First-principles data

Nb2Pt2S7Br [P3m1], pair in the middle configuration; rVV10 (remark: doubtful: the average over energy may be far from the value at the Fermi level itself, and can even change the other way); density of states within about 0.4 eV of the Fermi energy: 0.441 states/eV per atom
Sr3Hf2O7 [Ccce], substitutional P impurity at the O site (site 2 of 3), 1-in-14 replacement; HSE06; calculated largest energy gap near the Fermi level: 3.805 eV; calculated E_LUMO − E_HOMO: 0.000 eV
Th2NBiO [I-4m2]; MACE-MPA-0 (machine-learned potential); volume per atom: 21.5 Å3/atom
Sc3PtGa2Al3 (10-10) surface [P-62m], 5.8 Å thick layer; HSE06; work function Φ: 3.74 eV
SrZrPd2 [P4/mmm]; HISS; calculated band-gap energy: 0.00 eV
Co5InAl4 [P4/mmm], (110) surface, 4.0 Å film; r2SCAN; net magnetization: 0.60 μB per atom
GeBi2Te4 [R-3m], substitutional Re impurity at the Bi site, 1-in-8 replacement; r2SCAN; net spin magnetic moment per cell: 2 Bohr magnetons; maximum spin magnetic moment on a single atom: 1.346 Bohr magnetons
TaN [P-62m]; TPSS; density of states within about 0.4 eV of the Fermi energy: 0.115 states/eV per atom
Sn4Bi2P [R-3m]; PBEsol; volume per atom: 27.8 Å3/atom
BaZnO2 [P3_121]; r2SCAN+rVV10; volume per atom: 16.6 Å3/atom; vs observed: volume 16.84 Å³/atom (diffraction)
c-Hf3N4, substitutional Ba impurity at the Hf site, 1-in-12 replacement; r2SCAN+rVV10; ΔE_sub: 6.44 eV
MgZn6O7 [Imm2], neutral O self-interstitial, relative to the pure elements, supercell of 28 atoms; LDA (remark: doubtful: it includes the strain energy of another functional's geometry); energy of formation: 1.00 eV